- ordered AlAs0.5Sb0.5 in P-4m2, (001)-plane biaxial strain: +1%: DFT-PBEsol calculated smallest direct gap 0.636 eV
- C15 TaV2 in Fd-3m: DFT-r2SCAN volume 14.9 Å³ per atom; vs observed: volume 15.29 Å³/atom (diffraction)